{"compound": "CaPbF6", "space_group": "Fm-3m", "system": "at 8 GPa", "method": "r2SCAN", "static dielectric constant": 7}
{"compound": "HfO2", "space_group": "P42/nmc", "method": "HSE06", "computed band gap [eV]": 6.4, "observed": "HfO2 (phase not stated): band gap = 5.6 eV (approximate, gate dielectric)"}
{"compound": "LaLuV2O8", "space_group": "I-4m2", "method": "HISS", "lowest optical phonon at the zone centre (negative if imaginary) [cm⁻¹]": 94.13}
{"compound": "InHCl2", "space_group": "R-3m", "method": "PBEsol", "remark": "without LO-TO splitting", "highest zone-center phonon frequency [cm-1]": 836}
{"compound": "Sc4S", "space_group": "R-3m", "method": "MS1", "density of states within about 0.2 eV of the Fermi level [states/eV per atom]": 1.252}
{"compound": "BaInGaTe4", "space_group": "P-42m", "method": "r2SCAN", "remark": "doubtful", "static dielectric constant": 11}
{"compound": "MgMn2NAs", "space_group": "Cmcm", "method": "PBEsol", "remark": "without LO-TO splitting", "highest zone-center phonon frequency [cm-1]": 881}
{"compound": "MgCd3Te3S", "space_group": "Cm", "method": "r2SCAN", "formation energy [eV/atom]": -0.8}
{"compound": "MgSiAsP", "space_group": "I2_12_12_1", "method": "MACE-MPA-0 (machine-learned potential)", "formation energy [eV/atom]": -0.4}
{"compound": "ScFe2In", "space_group": "Fm-3m", "method": "PBEsol", "computed band gap [eV]": 0.0}
{"compound": "Hf4IrAu", "space_group": "P4/mmm", "system": "uniaxial [001] strain of +1%", "method": "HSE06", "volume [Å³/atom]": 20}
{"compound": "wurtzite beryllium oxide", "system": "+6.75% [1-100]/[11-20] shear strain", "method": "r2SCAN+D3(BJ)-ATM", "static dielectric constant": 7, "observed": "unstrained BeO (P63mc): static permittivity = 7.35 (293 K, dielectric measurement at 2 MHz)"}